First-principles data

[HSE06@PBE] Ruddlesden–Popper Li2SrTa2O7 [I4/mmm, no. 139]: computed minimum direct energy gap = 4.459 eV [experimental value: Li2SrTa2O7 (Cmcm): optical gap 3.9 eV (roughly, at an unstated temperature, by diffuse reflectance, on a powder)]
[B3LYP] wurtzite MgO [P63mc, no. 186]: computed minimum direct energy gap = 5.593 eV [experimental value: MgO (rocksalt, Fm-3m): band gap 7.77 eV (300 K)]
[HSE06] Mg2GaVP4 [I-4], +2% biaxial strain in the (100) plane, other dimensions held: computed minimum direct energy gap = 1.210 eV
[HSE06@PBE] fluorite CdF2 [Fm-3m], at 12 GPa: computed minimum direct energy gap = 5.744 eV [experimental value: CdF2 (Fm-3m) at ambient pressure: smallest direct gap 8.7 eV]
[mBJ] ordered Ge0.5Si2.5N4 [R-3m, no. 166], (0001) in-plane biaxial strain of -0.75%: computed minimum direct energy gap = 3.942 eV
[BLYP] cubic AlN [F-43m, no. 216]: computed minimum direct energy gap = 4.188 eV [experimental value: AlN (F-43m): smallest direct gap 5.93 eV (film, spectroscopic ellipsometry)]
[PBEsol] Ga5Al2SbAs6 [R3m, no. 160], under 6 GPa (remark: doubtful: the gap is so narrow that the bands may be crossed or inverted): computed minimum direct energy gap = 0.111 eV
[GW (G₀W₀@PBE)] GaAl2As3 [P3m1, no. 156], constrained to the GaAl2P3 lattice: computed minimum direct energy gap = 2.514 eV
[PBEsol] InAl2P3 [P3m1, no. 156]: computed minimum direct energy gap = 1.845 eV
[HSE06@PBE] BiSb3SeTe5 [Cm, no. 8], (010) in-plane biaxial strain of +2.4% (remark: doubtful: the gap is so narrow that the bands may be crossed or inverted): computed minimum direct energy gap = 0.081 eV
[GW (G₀W₀@PBE)] BaZrO3 [Pm-3m, no. 221], constrained to the BaTiO3 lattice: computed minimum direct energy gap = 4.971 eV [experimental value: unstrained BaZrO3 (cubic perovskite, Pm-3m): smallest direct gap 5.3 eV (Gamma-Gamma)]
[r2SCAN+D4] ordered InGa0.5Al0.5O3 [R3, no. 146]: computed minimum direct energy gap = 3.035 eV